Computed values

According to GGA-PBEsol, Ga2Al2SbPAs2 (Aem2) has a volume of 24 Å³ per atom.

At the PBE0@PBE level, magnesium germanium nitride (R3m) (+0.75% equibiaxial strain in (0001)) shows a calculated smallest direct gap of 2.043 eV. Experimentally, MgGeN2 (Pna21) has a band gap of 4.28 eV (film, optical transmittance).

According to rev-vdW-DF2, GeO₈Sn₇ (Cm) has a lattice constant a of 5.091 Å, a lattice constant b of 4.612 Å, a lattice constant c of 23.98 Å, a density of 6.085 g/cm³, a mean distance to the nearest neighbour of 2.122 Å and a β of the conventional cell of 90.72 °.

According to GGA-PBEsol, Sr3FeIrO6 (R-3c) (remark: doubtful: the gap is so narrow that the bands may be inverted) has a mean electron mass of 0.48 electron masses.

At the WC level, C₅Si₄Ta (R3m) shows a calculated band gap of 0.0 eV.

According to GGA-PBE, titanium monoarsenide (P6₃/mmc) has a volume of 17 Å³ per atom.

According to GGA-PBE, Mn₃Pt₂W₃ (P6̄m2) has a volume of 14 Å³ per atom.

At the MACE-MPA-0 (machine-learned potential) level, O₃PbRu (Imma) shows an energy of formation of -1.1 eV per atom.

According to SevenNet-l3i5 (machine-learned potential), CuGdLaO₄ (Cmcm) has a bulk modulus of 123 GPa.

At the vdW-DF level, cubic perovskite calcium metastannate (pressurized to 4 GPa) shows a volume of 14 Å³ per atom. When CaSnO3 (Pm-3m) at ambient pressure is measured, the volume is 10.97 Å³/atom (diffraction).

At the GGA-PBEsol level, zinc silicon nitride (P3m1) (remark: without LO-TO splitting) shows a top optical phonon of 1000 cm⁻¹.

At the MACE-MPA-0 (machine-learned potential) level, AlRh₄Ti₃ (Im3̄m) shows an energy of formation of -0.8 eV per atom.

According to MACE-MPA-0 (machine-learned potential), zirconium oxide sulfide (I4̄m2) has a lowest optical phonon at the zone centre (negative if imaginary) of -315.2 cm⁻¹.

At the rev-vdW-DF2 level, MoRu (P6̄m2) (-2.4% equibiaxial strain in (0001)) shows a density of states within about 0.2 eV of the Fermi level of 0.789 states/eV per atom and a mean Fermi velocity of 5.862 10⁵ m/s.

According to GGA-PBEsol, Br₄RbTl (P2₁/c) has a lowest optical phonon at the zone centre (negative if imaginary) of 19.22 cm⁻¹.

According to GW (G0W0@LDA), wurtzite aluminium antimonide (P6₃mc) (-1.5% equibiaxial strain in (0001)) has a calculated band gap of 1.4 eV. Experiment gives unstrained AlSb (F-43m) a band gap of 1.6 eV.

According to PBE+D3(BJ), SbInSe2Te (R3m) (on the lattice of SbGaSe2Te) has a mean distance to the nearest neighbour of 2.814 Å and a mean distance from the In site to its 6 nearest neighbours of 2.849 Å.

At the GGA-PBEsol level, Ir3Cd3AlAs (Pmm2) shows a density of 12.17 g/cm³, a mean distance to the nearest neighbour of 2.627 Å, a lattice constant a of 4.046 Å, a lattice constant b of 7.209 Å, a lattice constant c of 4.751 Å and a mean distance from the Ir site to its first shell of neighbours of 2.851 Å.

According to revTPSS, antiperovskite AuCa₃N has a calculated band gap of 0.0 eV.

According to vdW-DF-cx, Li3SbO4 (I4/mmm) (+1.6% biaxial strain in the (001) plane) has a calculated band gap of 1.4 eV.

According to r²SCAN, InGa2AlAs4 (P-4m2) (remark: without LO-TO splitting) has a top optical phonon of 373 cm⁻¹.

At the GGA-PBE level, nickel diantimonide (Pnnm) (-0.5% equibiaxial strain in (010)) shows a density of states within about 0.2 eV of the Fermi level of 0.431 states/eV per atom, an energy relative to the unstrained cell of 0.613 meV/atom and a mean in-plane stress, positive in tension of -0.896 GPa.

At the GGA-PBE level, Cu₂NiSe₃ (P6̄m2) shows an energy of formation of -0.1 eV per atom.

At the rev-vdW-DF2 level, N₂NbZr (P4/mmm) (uniaxial strain ∥ [001]: +2%, transverse dimensions constant) shows a density of states within about 0.2 eV of the Fermi level of 0.449 states/eV per atom, an energy relative to the unstrained cell of 7.605 meV/atom and a uniaxial stress, positive in tension of 10.85 GPa.